First-principles data

PbTe (Cmcm)
functional: PET-MAD-S 1.6 (machine-learned potential)
bulk modulus K: 39 GPa
measured: PbTe (Fm-3m): bulk modulus = 40.1 GPa

Ni₅Pt₆Co (#71)
functional: DFT (r2SCAN)
net spin moment: 0.7 Bohr magnetons per atom

CoHf₂Ge (#11)
functional: AM05
theoretical electronic band gap: 0.0 eV

CsCN₅O₂ (#9)
functional: DFT (r2SCAN)
remark: doubtful
hole effective mass (harmonic mean over directions): 8.276 m0

RbAlAsH (P63mc), on the lattice of RbAlPH
functional: HSEsol
theoretical electronic band gap: 2.4 eV

K₂N₂F (#12)
functional: DFT (LDA)
D(E) averaged from about 0.2 eV below to about 0.2 eV above E_F: 0.461 states/eV per atom

AgLiNaF₆ (#163)
functional: SCAN
remark: doubtful: it includes the strain energy of another functional's geometry
heat of formation: -1.9 eV atom⁻¹

SbOBr (P4/nmm)
functional: mTASK
photon energy at which the absorption coefficient reaches 10 μm⁻¹: 4.066 eV
589 nm reflectivity: 17.61 %
refractive index n (λ = 589 nm): 2.446
imaginary part of the refractive index at 589 nm: 0.000
refractive index n (λ = 193 nm): 2.681
imaginary part of the refractive index at 193 nm: 1.927

C₁₂H₄I₄O₂S₄ (#2)
functional: rVV10
volume per atom: 17 A^3/atom
measured: volume = 17.76 Å³/atom (300 K, diffraction)

lithium bromide (#186), at 3 GPa
functional: hybrid DFT (HSE06)
theoretical electronic band gap: 6.3 eV
measured: LiBr (NaCl structure, Fm-3m) at ambient pressure: band gap = 7.6 eV

Tl₃AsS₃ (#160), biaxially strained by +1.6% in the (0001) plane
functional: DFT-PBEsol
total energy per atom referenced to zero strain: 1.141 meV atom⁻¹
⟨σ_∥⟩ (tension positive): 0.445 GPa

PbMgSe2 (Pmmn)
functional: DFT (LDA)
589 nm reflectivity: 45.09 %
refractive index n (λ = 589 nm): 4.298
refractive index n (λ = 193 nm): 1.509
imaginary part of the refractive index at 193 nm: 1.620